DFT results

formula & space group & case & experiment & functional & result \\
\hline
ScGaAlN3 & No. 156 & - & - & PBEsol & mass density 4.237 g cm⁻³; mean nearest-neighbour distance 1.949 Å; unit cell dimension a 3.225 Å; c 7.992 Å; avg. NN distance at the Sc site (4 neighbors) 2.047 Å \\
CrFe2Al & Fm-3m & - & a = 5.805 Å (L2_1) & PBEsol & mass density 7.227 g cm⁻³; mean nearest-neighbour distance 2.423 Å; unit cell dimension a 5.596 Å; avg. NN distance at the Cr site (8 neighbors) 2.423 Å \\
gahnite (ZnAl2O4) & - & (001)-plane biaxial strain: -2.4% & unstrained ZnAl2O4 (gahnite, Fd-3m): density 4.55 g/cm³ (specific gravity of mineral) & PBE & mass density 4.558 g cm⁻³; mean nearest-neighbour distance 1.913 Å; shortest Zn nearest-neighbour distance 1.959 Å; d_max from Zn to its first coordination shell 1.959 Å; strain component in the direction normal to (001) 2.585 % \\
Li2BiSbS6 & R-3 & - & - & PBEsol & mass density 4.180 g cm⁻³; mean nearest-neighbour distance 2.486 Å; unit cell dimension a 6.433 Å; c 17.86 Å; avg. NN distance at the Sb site (6 neighbors) 2.498 Å \\
Mg2AsI & No. 160 & - & - & PBEsol & mass density 3.330 g cm⁻³; mean nearest-neighbour distance 2.609 Å; unit cell dimension a 4.420 Å; c 22.15 Å; mean first-shell distance at the Mg site 2.534 Å \\
β-pyrochlore RbOs2O6 & - & (001)-plane biaxial strain: +1% & - & PBEsol & mass density 7.124 g cm⁻³; mean nearest-neighbour distance 2.044 Å; shortest Rb nearest-neighbour distance 3.120 Å; d_max from Rb to its first coordination shell 3.176 Å; strain component in the direction normal to (001) -0.786 % \\
LuAgSb4O12 & No. 2 & - & - & PBEsol & mass density 6.463 g cm⁻³; mean nearest-neighbour distance 1.976 Å; unit cell dimension a 5.403 Å; lattice parameter b 6.765 Å; c 7.758 Å; avg. NN distance at the Sb site (5 neighbors) 1.996 Å \\
FePt2Ni & P3m1 & - & FePt2Ni (ferronickelplatinum, P4/mmm): density 15.39 g/cm³ (calculated from X-ray cell) & r2SCAN & mass density 15.37 g cm⁻³; mean nearest-neighbour distance 2.558 Å; unit cell dimension a 2.686 Å; c 8.728 Å; avg. NN distance at the Fe site (12 neighbors) 2.621 Å \\
alpha-Fe & - & -1.2% axial strain in the [001] direction & unstrained Fe (bcc, Im-3m): density 7.85 g/cm³ (298 K) & PBEsol & mass density 8.614 g cm⁻³; mean nearest-neighbour distance 2.409 Å; shortest Fe nearest-neighbour distance 2.409 Å; d_max from Fe to its first coordination shell 2.409 Å; average transverse strain 0.407 % \\
BeTe & No. 216 & - & density 5.09 g/cm³ (zincblende, calculated density), a = 5.63 Å (zincblende) & PBEsol & mass density 5.147 g cm⁻³; mean nearest-neighbour distance 2.428 Å; unit cell dimension a 5.607 Å; d_min(Be–any atom) 2.428 Å \\
Na2H2SbCl & Pm & - & - & PBE & mass density 2.427 g cm⁻³; mean nearest-neighbour distance 2.255 Å; unit cell dimension a 4.317 Å; lattice parameter b 4.033 Å; c 8.077 Å; β (conventional cell) 93.26 degrees \\
Na6CTe & P-6m2 & - & - & PBE & mass density 2.224 g cm⁻³; mean nearest-neighbour distance 2.719 Å; unit cell dimension a 5.097 Å; c 9.210 Å; mean first-shell distance at the Na site 3.107 Å \\
Ni2SeO & P4/mmm & - & - & PBEsol & mass density 7.283 g cm⁻³; mean nearest-neighbour distance 2.270 Å; unit cell dimension a 3.265 Å; c 4.541 Å; avg. NN distance at the Se site (6 neighbors) 2.296 Å \\
Na4HgSb2 & No. 166 & - & - & r2SCAN & mass density 3.771 g cm⁻³; mean nearest-neighbour distance 2.970 Å; unit cell dimension a 5.396 Å; c 28.09 Å; mean first-shell distance at the Sb site 2.663 Å \\
TiCoSi & No. 62 & - & a = 6.1 Å (powder, Guinier X-ray diffraction, on the paper's own axes) & PBEsol & mass density 5.910 g cm⁻³; mean nearest-neighbour distance 2.369 Å; unit cell dimension a 6.056 Å; lattice parameter b 3.675 Å; c 6.812 Å; avg. NN distance at the Co site (12 neighbors) 2.592 Å \\
KLiTaNbO6 & No. 5 & - & - & PBE & mass density 4.830 g cm⁻³; mean nearest-neighbour distance 2.045 Å; unit cell dimension a 5.307 Å; lattice parameter b 9.683 Å; c 5.567 Å; β (conventional cell) 91.68 degrees \\
In6AlGaSe8 & No. 38 & - & - & r2SCAN & mass density 5.199 g cm⁻³; mean nearest-neighbour distance 2.615 Å; unit cell dimension a 11.63 Å; lattice parameter b 11.92 Å; c 6.532 Å; avg. NN distance at the Se site (2 neighbors) 2.517 Å \\
WReS3Te & No. 156 & - & - & PBE+D3(BJ) & mass density 8.831 g cm⁻³; mean nearest-neighbour distance 2.457 Å; unit cell dimension a 3.175 Å; c 12.79 Å; avg. NN distance at the Re site (6 neighbors) 2.576 Å \\
AsPN2Br4 & No. 8 & - & - & PBE+D3(BJ) & mass density 3.327 g cm⁻³; mean nearest-neighbour distance 1.959 Å; unit cell dimension a 7.209 Å; lattice parameter b 12.70 Å; c 4.946 Å; β (conventional cell) 90.41 degrees \\
SnSi3O8 & Imm2 & - & - & PBEsol & mass density 5.122 g cm⁻³; mean nearest-neighbour distance 1.795 Å; unit cell dimension a 6.171 Å; lattice parameter b 6.188 Å; c 11.24 Å \\
cubic BaSi2 & P4132 & - & a = 6.715 Å (cubic SrSi2 type, metastable phase); BaSi2 (orthorhombic BaSi2 type, Pnma): density 3.54 g/cm³ & PBE & mass density 4.172 g cm⁻³; mean nearest-neighbour distance 2.772 Å; unit cell dimension a 6.754 Å; avg. NN distance at the Ba site (8 neighbors) 3.406 Å \\
Pb2ZnSe2Te & No. 71 & - & - & PBEsol & mass density 8.067 g cm⁻³; mean nearest-neighbour distance 2.868 Å; unit cell dimension a 4.146 Å; lattice parameter b 5.981 Å; c 12.71 Å; avg. NN distance at the Pb site (6 neighbors) 3.081 Å \\
CdSe & No. 225 & - & CdSe (hexagonal, P63mc): density 5.67 g/cm³ & PBEsol & mass density 7.087 g cm⁻³; mean nearest-neighbour distance 2.820 Å; unit cell dimension a 5.640 Å; avg. NN distance at the Cd site (6 neighbors) 2.820 Å \\
AlNb2Mo3Co7 & No. 160 & - & - & PBEsol & mass density 9.302 g cm⁻³; mean nearest-neighbour distance 2.443 Å; unit cell dimension a 4.733 Å; c 25.20 Å; avg. NN distance at the Al site (16 neighbors) 2.764 Å \\